| Crystal | Space group | System | Functional | Remark | Result | lab value |
|---|---|---|---|---|---|---|
| GaN5Sc3Y | R3m | - | PBE | - | density 5.129 g/cm³; mean distance to the nearest neighbour 2.259 Å; lattice constant a 3.232 Å; lattice constant c 39.04 Å; mean distance from the Ga site to its 6 nearest neighbours 2.213 Å | - |
| Fe5Ni3 | Cmmm | - | SevenNet-0 (machine-learned potential) | - | formation energy -0.03 eV per atom | - |
| F4FeMg2O | Cmcm | - | PBE+U | - | lattice constant a 3.840 Å; lattice constant b 10.10 Å; lattice constant c 10.41 Å | - |
| ε-Fe | - | - | EAM (force field) | - | lowest optical phonon at the zone centre (negative if imaginary) 99.50 cm⁻¹ | - |
| GaIn3SSe3 | P3m1 | - | LDA | doubtful: the gap is so narrow that the bands may be inverted | mean electron effective mass 0.06 electron masses | - |
| Co3FeNi3Pd | P4mm | - | PBEsol | - | net magnetic moment 1.26 μB per atom | - |
| AlGa2N3 | P3m1 | (0001)-plane biaxial strain: +1.5%, cell clamped out of plane | PBE | - | mean distance to the nearest neighbour 1.954 Å; shortest distance from Ga to its first shell of neighbours 1.975 Å; longest distance from Ga to its first shell of neighbours 1.997 Å | - |
| SiGe | P-3m1 | on the lattice of SiSn | GFN1-xTB (tight binding) | - | elastic constant C44 24.32 GPa; Poisson's ratio (Hill average) 0.233; longitudinal speed of sound in a polycrystal 5.097 km/s; transverse speed of sound in a polycrystal 3.008 km/s; elastic Debye temperature 333.5 K | - |
| Br6K2Se | Fm-3m | 1 GPa | r²SCAN | - | volume 30.4 Å³ per atom | Br6K2Se (Fm-3m) at ambient pressure: volume = 30.91 Å³/atom (diffraction) |
| LiBiCr4O8 | Imm2 | - | HSE06 | - | computed band gap 3.19 eV | - |
| CoNiRu2 | P-6m2 | at the lattice parameters of MoRu2Ni | PBE | - | computed band gap 0.00 eV | - |
| MoS2Se2W | P-6m2 | (0001) biaxial strain, ε = +3% | GW (G0W0 from PBE) | doubtful: the step to a band edge, which was taken from another method's bands, may not hold here | computed band gap 0.59 eV | MoS2Se2W (alloy, P63/mmc): optical gap = 1.74 eV (nanostructure, UV-Vis absorbance) |